* RuFe [Cmmm, #65]: DFT (PBE) mean atomic volume 13.2 Å^3/atom
* HfFe₂AlSb [P4mm, #99], at the lattice parameters of HfFe₂InSb: DFT (PBE) calculated band-gap energy 0.00 eV
* MoWS₂Se₂ [P3m1, #156]: r2SCAN meta-GGA (remark: doubtful: it includes the strain energy of another functional's geometry) formation enthalpy -0.80 eV per atom
* 2H-Ge, ε_biax = +0.75% in the (0001) plane: r2SCAN meta-GGA lowest zone-centre optic mode frequency (negative when imaginary) 56.56 cm-1
* PdMnSbBi [P3m1]: PET-OMat-S (machine-learned potential) mean atomic volume 22.1 Å^3/atom
* Sc₂NbSbO₈ [Cm, #8]: DFT (PBEsol) formation enthalpy -2.73 eV per atom
* TaNb3Bi4 [Pmm2]: DFT (PBE) longest Bi bond length in the first coordination shell 2.898 Å
* CoFe [Pm3̄m, #221]: DFT (PBEsol) DOS near E_F (about ±0.2 eV) 0.768 states/eV per atom, Fermi velocity averaged over the Fermi surface 3.690 10⁵ m/s, spin polarization near E_F -59.72 %, largest local spin magnetic moment μ_spin 2.674 μ_B; vs measured: ordered moment 3.05 μB (ordered CsCl type, for Fe, approximate)
* w-BN, +2% axial strain along [11̄00] at fixed cross-section: DFT-LDA lowest zone-centre optic mode frequency (negative when imaginary) 472.1 cm-1, ε_∞ (isotropic average) 4.588; vs measured: unstrained BN (F-43m): electronic permittivity 4.5
* TiTaC₂ [R3̄m, #166], under uniaxial strain of -0.8% in the [11̄00] direction: DFT (PBEsol) calculated band-gap energy 0.00 eV
* C36 Laves phase NbCo₂, under uniaxial strain of +2.4% in the [11̄00] direction: DFT (PBEsol) mean atomic volume 12.3 Å^3/atom; vs measured: unstrained NbCo2 (Fd-3m): volume 12.95 Å³/atom (diffraction)
* Al₄AsSb₃ [P4̄3m, #215]: DFT (PBEsol) (remark: without LO-TO splitting) ω_max(Γ) 348 cm-1